With r2SCAN, we obtain for CdZnHg2STe3 (Amm2) a formation enthalpy of -0.40 eV/atom.
Calculations on Ca2HgO3 (R-3m) with r2SCAN yield an effective mass of electrons of 0.80 m0.
Calculations on ZrIr2Pt (P4/mmm, no. 123) with HSE06 yield a theoretical band gap of 0.00 eV.
Calculations on PtAg5 (P-62m, no. 189) with r2SCAN yield a density of states N(E) averaged over approximately E_F ± 0.2 eV of 0.290 states/eV per atom, an isotropically averaged Drude plasma energy of 6.936 eV, a free-carrier plasma energy in the ab plane of 7.022 eV, a c-axis Drude plasma frequency of 6.761 eV, an orientation-averaged ρλ product of 10.97 10⁻¹⁶ Ω m² and a basal-plane resistivity scaling figure of merit (ρ_0λ) of 10.79 10⁻¹⁶ Ω m².
With PBEsol, we obtain for Y2ScAlS6 (R3) a compression modulus of 78 GPa.
With r²SCAN+rVV10, we obtain for La2NiZn (Amm2, no. 38) a density of states N(E) averaged over approximately E_F ± 0.2 eV of 0.900 states/eV per atom and an avg. Fermi velocity v_F of 2.508 10⁵ m/s.
With r²SCAN-L, we obtain for Ta2Mo5 (I4/mmm, no. 139) a density of states N(E) averaged over approximately E_F ± 0.2 eV of 0.554 states/eV per atom.
With PET-OMAD-S+D3(BJ) (machine-learned potential), we obtain for InGa3Al2Sb6 (C222) (remark: without LO-TO splitting) an ω_max(Γ) of 318 cm⁻¹.
Calculations on HfZrSi4C6 (Cm, no. 8) with PET-OMat-S (machine-learned potential) yield a G_Hill of 72.19 GPa, a Young's modulus E in the Hill approximation of 190.7 GPa, a largest normal-mode wavenumber at the simulation cell's Brillouin-zone center of 777.6 cm⁻¹, an excess enthalpy over a mechanical mixture of Imm2 HfSi2C3 and Imm2 ZrSi2C3 of 0.474 meV atom⁻¹, an isotropic Poisson ratio (VRH) of 0.321 and a longitudinal sound speed in the polycrystalline material of 7.301 km/s.
With PBEsol+DMFT, we obtain for NbW2MoSi8 (Cmmm, no. 65) a theoretical band gap of 0.00 eV.
Calculations on Nb2InB2 (Cmmm, no. 65) with r²SCAN+SOC yield a density of states N(E) averaged over approximately E_F ± 0.2 eV of 0.608 states/eV per atom.
With PBEsol, we obtain for Sr2H2O2ClBr (P3m1, no. 156) a formation enthalpy of -2.16 eV/atom.
With r2SCAN, we obtain for Mg6HgO7 (Immm) a theoretical direct gap E_g,dir of 2.273 eV.
With SCAN, we obtain for BaCaAg4Si4 (Cmmm, no. 65) a density of states N(E) averaged over approximately E_F ± 0.2 eV of 0.292 states/eV per atom.
With r2SCAN, we obtain for Sr2Al2O5 (C2/m, no. 12) a lowest ω_opt(Γ) (< 0 if imaginary) of 105.9 cm⁻¹, an orientation-averaged phonon thermal conductivity at 300 K of 5.325 W/m-K and an average lattice thermal conductivity of the isotopically pure crystal at 300 K of 5.334 W/m-K.
Calculations on ScZrSnC (P6_3mc, no. 186) with r2SCAN yield a density of states N(E) averaged over approximately E_F ± 0.2 eV of 0.253 states/eV per atom.
With rev-vdW-DF2, we obtain for Si2Al (P4/mmm, no. 123) (on the lattice of Ga2Al) (remark: doubtful) an avg. Fermi velocity v_F of 10.66 10⁵ m/s.
With r2SCAN, we obtain for Hf2SnPbO8 (C2, no. 5) an average volume per atom of 11.7 Å3/atom.
Measurements on Ge (P63/mmc) find a = 3.99, c = 13.107 Å (4-layer polytype, powder X-ray diffraction refinement). Measurements on Ge (fcc, Fd-3m) find a density of 5.32 g/cm³ (293 K). With r2SCAN, we obtain for 4H-Ge (P63/mmc) a unit-cell edge length a of 4.004 Å, a lattice parameter c of 13.14 Å, a ρ of 5.289 g cm⁻³, a nearest-neighbor distance averaged over all atoms of 2.452 Å, a distance from germanium to the closest atom in its first coordination shell of 2.450 Å and a longest Ge bond length in the first coordination shell of 2.474 Å.
With PBEsol, we obtain for BeAg2IBr3 (Cm, no. 8) a G_Hill of 5.32 GPa, a Young's modulus E in the Hill approximation of 14.59 GPa, a largest normal-mode wavenumber at the simulation cell's Brillouin-zone center of 487.9 cm⁻¹, an excess enthalpy over a mechanical mixture of I-42m BeAg2I4 and I-42m BeAg2Br4 of -0.949 meV atom⁻¹, an isotropic Poisson ratio (VRH) of 0.372 and a longitudinal sound speed in the polycrystalline material of 2.341 km/s.
Calculations on BaSrCdAs2 (Cmc2_1, no. 36) with HSEsol yield a theoretical direct gap E_g,dir of 1.212 eV.
With HSE06, we obtain for Al4N2PAs (I-42m, no. 121) a formation enthalpy of -0.72 eV/atom.
With HISS, we obtain for SnPtS2Se2 (P-3m1, no. 164) (+2% biaxial strain in the (0001) plane, other dimensions held) a theoretical band gap of 0.92 eV.
Calculations on MgLuScIn (F-43m) with rev-vdW-DF2 yield a formation enthalpy of -0.27 eV/atom.
Calculations on LiSr2CuO4 (P4/mmm, no. 123) with HSE06 yield a theoretical band gap of 1.88 eV.
With PBEsol, we obtain for RbGeH3 (germylrubidium) (R3m, no. 160) a formation enthalpy of -0.14 eV/atom.
Calculations on Pb5CdSe6 (C2/m, no. 12) with optPBE-vdW yield an average volume per atom of 29.4 Å3/atom.
With r2SCAN, we obtain for AlBN2 (P-4m2, no. 115) (at 6 GPa) an average volume per atom of 7.9 Å3/atom.
Calculations on SrCo2Al3 (P6/mmm, no. 191) with r2SCAN yield a lowest ω_opt(Γ) (< 0 if imaginary) of 100.3 cm⁻¹.
With HSE06, we obtain for Sc2NiAg (P4/mmm, no. 123) a theoretical band gap of 0.00 eV.
Calculations on BaGaNbO5 (C2/c) with r²SCAN+D3(BJ) yield an effective mass of electrons of 1.04 m0.
Calculations on KBC (P6_3/mmc, no. 194) with SevenNet-0 (machine-learned potential) (remark: doubtful: it relaxed to a cell whose proportions differ from the given one's by over 8%) yield a formation enthalpy of 0.23 eV/atom.